Calculated properties

LuCuNI (P3m1) by hybrid DFT (HSE06) → calculated band gap 2.3 eV
Ru2PtCoAl (I4mm) by DFT (PBE) (remark: doubtful: it relaxed to a cell whose proportions differ from the given one's by over 8%) → calculated band gap 0.0 eV
K2TaNbO6 (Fm-3m) by DFT (LDA) → calculated band gap 1.7 eV [measured: KTa0.5Nb0.5O3 (alloy): band gap 3.6 eV]
cubic diamond (C), biaxial ε∥ = +3%, (001) plane by hybrid DFT (HSE06) → calculated band gap 4.2 eV [measured: unstrained C (diamond II, Fd-3m): band gap 5.47 eV]
stishovite (SiO2) by rSCAN → calculated band gap 6.4 eV [measured: optical gap 8.75 eV (single crystal, 290 K, optical absorption threshold)]
K2NaGaP2 (Ibam), ε_[010] = +3%, uniaxial by DFT (PBEsol) → calculated band gap 1.1 eV
ordered Hf0.25Zr0.75O2 (I-42m), P = 3 GPa by DFT (r2SCAN) → calculated band gap 4.7 eV
SrZrPd2Bi2 (R3m) by AM05 (remark: doubtful: the gap is so narrow that the bands may be crossed or inverted) → calculated band gap 0.0 eV
ordered WSe0.5Te1.5 (P3m1) by HSE06@PBE → calculated band gap 1.0 eV
Ba2SrO3 (P-3m1) by GW (G0W0 from PBE) → calculated band gap 3.8 eV
ordered CdSe0.5Te0.5 (P4/mmm) by HSEsol → calculated band gap 0.0 eV
BaSrHfSnO6 (P42/mmc), -4.5% (001) biaxial strain, out-of-plane dimension fixed by DFT (PBEsol) → calculated band gap 4.7 eV
cubic SrSnO3 (Pm-3m) by WC → calculated band gap 0.8 eV [measured: SrSnO3 (orthorhombic perovskite, Pnma): band gap 4.27 eV (indirect)]
InGaAlN3 (P3m1), -1.5% biaxial strain in the (11-20) plane by PBE+D3(BJ) → calculated band gap 1.2 eV
ordered In0.25Ga0.75N (P3m1), ε_[0001] = -3%, uniaxial by GW (G0W0 from PBE) → calculated band gap 1.8 eV [measured: In0.25Ga0.75N (alloy, wurtzite, P63mc): band gap 2.71 eV (film, spectroscopic ellipsometry)]
Cd3In2SnO8 (Cm) by DFT (LDA) (remark: doubtful: the gap is so narrow that the bands may be crossed or inverted) → calculated band gap 0.1 eV
Sc3InAlN5 (Imm2), +1.5% biaxial strain in the (001) plane, other dimensions held by DFT (PBE) → calculated band gap 1.1 eV
ordered Ga0.875Al0.125P0.375As0.625 (Cm), biaxial ε∥ = +0.8%, (001) plane by PBE0@PBE → calculated band gap 2.3 eV
GaAl7P8 (Pm), +2% uniaxial strain along [010], other dimensions held by DFT (LDA) → calculated band gap 1.6 eV
Ge2NBr (Pmn21) by rev-vdW-DF2 → calculated band gap 0.9 eV
β-AgLi (Pm-3m) by PBEsol+D3(BJ) → calculated band gap 0.0 eV
TaWReP3 (Cm) by vdW-DF-cx → calculated band gap 0.0 eV
Ga3PAs2 (P3m1) by DFT (LDA) → calculated band gap 0.6 eV
beta-NaFeO2-type ZnGeN2 by DFT (LDA) → calculated band gap 1.9 eV [measured: band gap 3.2 eV]